MgZnPdO4 (Imma) by r²SCAN => m$_{h}$* (∥ a) 1.6 m0, c-axis hole effective mass 1.9 m0, effective mass of holes in the b direction 5.9 m0
Sr3ErRhO6 (R-3c) by r²SCAN => valence-band hole effective mass within the ab plane 5.0 m0, c-axis hole effective mass 5.1 m0
HfSnS$_{4}$ (C2/m, No. 12) by r²SCAN+rVV10 => hole effective mass at 10° from the normal to the bc plane 0.35 m0, effective mass of holes in the b direction 2.6 m0, effective mass of holes at 10° to the c-axis 4.4 m0
C$_{8}$H$_{24}$MnN$_{2}$Se$_{10}$Sn$_{4}$ (I$\bar{4}$, No. 82) by r²SCAN+rVV10 => valence-band hole effective mass within the ab plane 16 m0, c-axis hole effective mass 6.7 m0
CuNiF$_{6}$ (R$\bar{3}$, No. 148) by r²SCAN+U => valence-band hole effective mass within the ab plane 12 m0, c-axis hole effective mass 7.5 m0
K6NbTlAs4 (Pnma) by r²SCAN+rVV10 => c-axis hole effective mass 2.0 m0, m$_{h}$* (∥ a) 8.4 m0, effective mass of holes in the b direction 17 m0
Na$_{3}$Pm$_{2}$(BO$_{3}$)$_{3}$ (Amm2, No. 38) by r²SCAN => m$_{h}$* (∥ a) 1.7 m0, c-axis hole effective mass 4.5 m0, effective mass of holes in the b direction 7.0 m0
Ag2CdTiS4 (I-42m) by r²SCAN => valence-band hole effective mass within the ab plane 0.98 m0
triclinic Li2PuSnBr8 (lithium plutonium tin bromide) (P-1) by r²SCAN+rVV10 => effective mass of holes at 6° to the c-axis 0.84 m0, m*$_{h}$ (11° off [1$\bar{1}$0]) 3.2 m0, m*$_{h}$ (11° off [110]) 11 m0
BaCuCrS$_{3}$ (P2$_{1}$/m, No. 11) by r²SCAN => effective mass of holes in the b direction 0.44 m0, hole effective mass at 10° from the normal to the bc plane 6.4 m0
CaMg$_{2}$Bi$_{2}$ (P$\bar{3}$m1, No. 164) by r²SCAN+rVV10 => valence-band hole effective mass within the ab plane 0.73 m0, c-axis hole effective mass 0.13 m0; vs measured: hole mass 0.46 m_e (single crystal, density-of-states mass from room-temperature Seebeck and Hall data)
RbSmTe$_{2}$ (R$\bar{3}$m, No. 166) by r²SCAN+rVV10 => valence-band hole effective mass within the ab plane 0.38 m0, c-axis hole effective mass 2.4 m0